First-principles data

When the (10-10) face of Cu5Pt [#164] (9.1 Å film) is calculated with DFT-PBEsol, the calculated band gap is 0.00 eV.
We ran DFT-PBEsol on AgLi3 [#194] and found that its calculated band gap is 0.00 eV.
We ran DFT-PBEsol on the (100) face of Al4CuPt [#97] (9.1 Å film) and found that its calculated band gap is 0.00 eV.
We ran hybrid DFT (HSE06) on the (11-20) face of ordered Cd0.5Hg0.5Te [#160] (9.4 Å film) and found that its calculated band gap is 1.55 eV.
When AuAg2Ca3PSb2 [#6] is calculated with AM05, the calculated band gap is 0.00 eV.
In the lab, GaCuSSe (I-42d) shows a band gap of 2.08 eV (experimental value quoted from Samanta). When GaCuSSe [#9] is calculated with DFT (LDA), the calculated band gap is 0.17 eV.
Measurements on SiO2 (P42/mnm) find an optical gap of 8.75 eV (single crystal, 290 K, optical absorption threshold). When stishovite (SiO2) [#136] is calculated with PBE0@PBE, the calculated band gap is 8.44 eV.
When the (100) face of Si3GeSn2 [#119] (6.2 Å film, hydrogen-capped) is calculated with DFT-PBEsol, the calculated band gap is 0.98 eV.
When bulk InBr (Cmcm) is measured, the band gap is 2.13 eV (single crystal, 2 K, wavelength-modulated absorption). We ran PBE0@PBE on a sheet of InBr [#63] (2 layers) and found that its calculated band gap is 2.56 eV.
We ran hybrid DFT (HSE06) on the (010) face of AlGa3N3P [#8] (8.3 Å film) and found that its calculated band gap is 2.30 eV.
We ran DFT-PBE on the (010) face of TaLaO4 [#36] (14.7 Å film) and found that its calculated band gap is 3.25 eV.
Measurements on bulk ZnS (6H, P63mc) find a band gap of 3.84 eV. We ran HSE06@PBE on the (10-10) face of 6H-ZnS [#186] (4.4 Å film) and found that its calculated band gap is 1.80 eV.
In the lab, bulk ZnTe (F-43m) shows a band gap of 2.26 eV. When the (110) face of zinc-blende ZnTe (8.5 Å film) is calculated with hybrid DFT (HSE06), the calculated band gap is 2.78 eV.
When Fe2YSi2 [#139] is calculated with DFT (r2SCAN), the calculated band gap is 0.00 eV.
We ran HSEsol on In2AlN3 [Cmc21] and found that its calculated band gap is 1.47 eV.
In experiments on InN (P63mc), the band gap is 0.7 eV (photoluminescence). We ran HSEsol on wurtzite InN [P63mc] and found that its calculated band gap is 0.69 eV.
We ran LDA (VWN) on a sheet of SnGeSe2 [Pmc21] (1 layer) and found that its calculated band gap is 0.95 eV.
Experimentally, Nb2O5 (U3O8 type) has a band gap of 3.3 eV. We ran PBE0@PBE on Nb2O5 [#59] and found that its calculated band gap is 4.79 eV.
Experiment gives bulk Al2O3 (θ, C2/m) a band gap of 7.4 eV. When the (001) surface of θ-Al2O3 [C2/m] (21.7 Å film) is calculated with PBE+D3, the calculated band gap is 3.07 eV.
We ran DFT-PBEsol on a (110) film of NiPtSi2 (about 9 Å thick, with Ru for the outermost Ni) and found that its calculated band gap is 0.00 eV.
When a (100) film of ZrO2 (about 9 Å thick, with Hf for the outermost Zr) is calculated with GLLB-SC, the calculated band gap is 6.15 eV.
We ran hybrid DFT (HSE06) on Si2GeSn [R3m] and found that its calculated band gap is 0.67 eV.
When the (11-20) surface of Al3PAs2 [P3m1] (8.0 Å film) is calculated with SCAN, the calculated band gap is 1.52 eV.
Experiment gives WSSe (P3m1) an optical gap of 1.89 eV (film, 1 layer, 4 K, reflectance contrast and photoluminescence). We ran HSE06@PBE on a sheet of WSSe [Cm] (1 layer) and found that its calculated band gap is 2.20 eV.
We ran DFT-PBE on the (001) face of Cu4Pt [#71] (19.7 Å film) and found that its calculated band gap is 0.00 eV.
Experiment gives bulk MgSiO3 (enstatite, Pbca) a band gap of 8.8 eV (300 K, normal-incidence specular reflectance). We ran DFT-PBEsol on the (001) face of bridgmanite (MgSiO3) [#62] (9.5 Å film) and found that its calculated band gap is 3.56 eV.
We ran DFT (LDA) on the (100) surface of ZrTiSi2 [Pmn21] (5.6 Å film) and found that its calculated band gap is 0.00 eV.
We ran DFT-PBEsol on the (100) face of SnRh2 [#62] (5.5 Å film) and found that its calculated band gap is 0.00 eV.
As measured, bulk ZnO (P63mc) has a band gap of 3.3 eV (298 K). When the (110) face of rock-salt ZnO (4.6 Å film) is calculated with DFT (LDA), the calculated band gap is 0.00 eV.
We ran DFT-PBEsol on the (100) face of Ti4CN [#119] (8.3 Å film) and found that its calculated band gap is 0.00 eV.
In the lab, C (diamond, Fd-3m) shows a band gap of 5.45 eV (undoped). When 4H diamond (C) [P63/mmc] is calculated with DFT (r2SCAN), the calculated band gap is 4.77 eV.
When YLaO3 [#164] is calculated with LAK, the calculated band gap is 4.17 eV.